Within PBEsol, monoclinic Ni4SiV3 (space group Pm) is found to have an electronic DOS in a window of about ±0.2 eV centered on the Fermi energy of 1.147 states/eV per atom, a spin polarization P close to the Fermi level of -6.49 % and a largest local spin magnetic moment μ_spin of 0.469 Bohr magnetons.
rhombohedral BiNaO6Sr3 (space group R-3c) (+2.4% [1-100] uniaxial strain) was studied in PBE0@PBE, where its calculated band-gap energy equals 3.93 eV.
Within PET-OMAD-S (machine-learned potential), Lu3ZrSe4 (space group Pm-3m) is found to have a mean atomic volume of 21.2 Å3/atom.
orthorhombic Al4HfO10Ti (space group Amm2) (+1.2% biaxial strain parallel to (001)) was studied in r2SCAN, where its longest O–neighbour distance in the first coordination sphere equals 2.248 Å.
Within revPBE, rock-salt TaC (space group Fm-3m) (+1.5% uniaxial strain along [001]) is found to have an electronic DOS in a window of about ±0.2 eV centered on the Fermi energy of 0.329 states/eV per atom, a Fermi velocity averaged over the Fermi surface of 9.237 10⁵ m/s, a strain-induced change in total energy of 5.521 meV per atom and a uniaxial stress (+ tensile, − compressive) of 9.650 GPa.
tetragonal F2NbTe (space group P4/mmm) (+2.4% biaxial strain parallel to (001)) was studied in PBEsol, where its electronic DOS in a window of about ±0.2 eV centered on the Fermi energy equals 0.613 states/eV per atom, its Fermi velocity averaged over the Fermi surface equals 4.358 10⁵ m/s, its strain-induced change in total energy equals 16.71 meV per atom and its mean in-plane stress (negative in compression) equals 4.965 GPa.
Within PBE+U, trigonal Ag5O6V2 (space group P-31m) is found to have a unit cell dimension a of 5.494 Å and a c of 6.563 Å.
Measurements on MgO (Fm-3m) find a volume of 9.34 Å³/atom (300 K, diffraction). Within LDA, wurtzite MgO (space group P63mc) is found to have a mean atomic volume of 11.4 Å3/atom.
As measured, Al2O3 (R-3c) has a volume of 8.50 Å³/atom (diffraction). Within rSCAN, rhombohedral alumina (space group R-3) is found to have a mean atomic volume of 8.9 Å3/atom.
Within PBEsol, SnSiS4 (space group C2) is found to have a mean atomic volume of 26.7 Å3/atom.
Within PBEsol, trigonal AlInP2 (space group P3m1) (+2% biaxial strain parallel to (11-20)) is found to have a frequency of the lowest Γ-point optical mode (negative values denote imaginary frequencies) of 76.28 cm-1.
orthorhombic La3N3O4Si2 (space group Immm) (under biaxial strain of +2.25% in the (001) plane, other dimensions fixed) was studied in revTPSS, where its conduction-band effective mass equals 0.47 mₑ.
Within vdW-DF-C09, orthorhombic C2VW (space group Pmm2) is found to have a calculated band-gap energy of 0.00 eV.
Within PBE, In4Al2P3As3 (space group Pmm2) is found to have a formation enthalpy of -0.31 eV/atom.
Experiment gives Ge (Fd-3m) a shear modulus of 54.8 GPa and a Young's modulus of 133 GPa (single crystal, 298 K, whisker, along its axis). Experiment gives Ge (phase not stated) a Poisson's ratio of 0.279 (73 to 420 K). Within PBE, β-tin germanium is found to have an electronic DOS in a window of about ±0.2 eV centered on the Fermi energy of 0.412 states/eV per atom, a Fermi velocity averaged over the Fermi surface of 13.28 10⁵ m/s, an isotropic shear modulus μ (Hill approximation) of 35.61 GPa, a Young's modulus (Voigt–Reuss–Hill average) of 91.24 GPa, an energy relative to the lonsdaleite phase of 204.3 meV per atom and a VRH Poisson's ratio of 0.281.
As measured, In2O3 (cubic, Ia-3) has a band gap of 2.8 eV (direct). corundum-type indium oxide (space group R-3c) was studied in PBE0@PBE, where its calculated smallest direct gap equals 3.410 eV.
Within PBE, VFe3N (space group Pm-3m) (remark: doubtful) is found to have an electronic DOS in a window of about ±0.2 eV centered on the Fermi energy of 1.115 states/eV per atom, a spin polarization P close to the Fermi level of -0.57 % and a largest local spin magnetic moment μ_spin of 1.732 Bohr magnetons.
C54 titanium disilicide (space group Fddd) (+2% [010] uniaxial strain) was studied in PBE, where its electronic DOS in a window of about ±0.2 eV centered on the Fermi energy equals 0.369 states/eV per atom.
Within SevenNet-l3i5 (machine-learned potential), trigonal AlCu2GaO4 (space group P312) is found to have an isotropic shear modulus μ (Hill approximation) of 62.61 GPa, a Young's modulus (Voigt–Reuss–Hill average) of 166.0 GPa, a highest zone-center phonon frequency of the computed cell of 738.9 cm-1 and a relative energy vs. P-3m1 ordering of -5.110 meV per atom.
In experiments on ZrN (Fm-3m), the volume is 11.99 Å³/atom (diffraction). Within PBEsol, cubic zirconium nitride is found to have a mean atomic volume of 11.7 Å3/atom.
Mg6As2BiSb (space group C2) was studied in SevenNet-l3i5 (machine-learned potential), where its mean atomic volume equals 27.4 Å3/atom.
Within PBEsol, titanium dioxide-II (space group Pbcn) (+0.5% biaxial strain parallel to (010)) is found to have a strain-induced change in total energy of 0.485 meV per atom and a mean in-plane stress (negative in compression) of 1.813 GPa.
half-Heusler NiSiTi was studied in PET-OMat-S (machine-learned potential), where its K0 equals 139 GPa.
Experimentally, unstrained SiC (3C, F-43m) has a band gap of 2.4 eV (300 K). Within GW (G0W0@PBE), 3C-silicon carbide (space group F-43m) (+1.5% biaxial strain parallel to (001)) is found to have a calculated band-gap energy of 1.87 eV.
cubic copper(II) selenide (space group F-43m) was studied in PBE, where its electronic DOS in a window of about ±0.2 eV centered on the Fermi energy equals 0.785 states/eV per atom and its Fermi velocity averaged over the Fermi surface equals 5.406 10⁵ m/s.
orthorhombic FePd2Pt3 (space group Pmmm) was studied in PBE (remark: doubtful: the average over energy may be far from the value at the Fermi level itself, and can even change the other way), where its electronic DOS in a window of about ±0.4 eV centered on the Fermi energy equals 1.191 states/eV per atom and its spin polarization P close to the Fermi level equals -13.07 %.
Within PET-OMat-S (machine-learned potential), tetragonal PbTe2Zn (space group P-4m2) is found to have a frequency of the lowest Γ-point optical mode (negative values denote imaginary frequencies) of 33.79 cm-1.
Within PBEsol, monoclinic GaInO3 (space group Cm) (-1.5% [010] uniaxial strain) (remark: doubtful) is found to have a hole effective mass (harmonic mean over directions) of 1.855 mₑ.
Within r2SCAN+rVV10, monoclinic BiSbSeTe2 (space group Cm) (+3% biaxial strain parallel to (001)) is found to have a calculated smallest direct gap of 0.487 eV.
Within BLYP, Ru3IrO8 (space group C2/m) is found to have an electronic DOS in a window of about ±0.4 eV centered on the Fermi energy of 0.597 states/eV per atom.
WSiGe (space group P3212) (+1.5% uniaxial strain along [0001]) was studied in PBE0, where its calculated band-gap energy equals 1.07 eV.
hexagonal C2NbV (space group P-6m2) was studied in PBE, where its mass density equals 5.795 g/cm3, its average nearest-neighbour interatomic distance equals 2.081 Å, its unit cell dimension a equals 3.604 Å, its c equals 4.276 Å and its ⟨d⟩ from the Nb site to its 5 NNs equals 2.104 Å.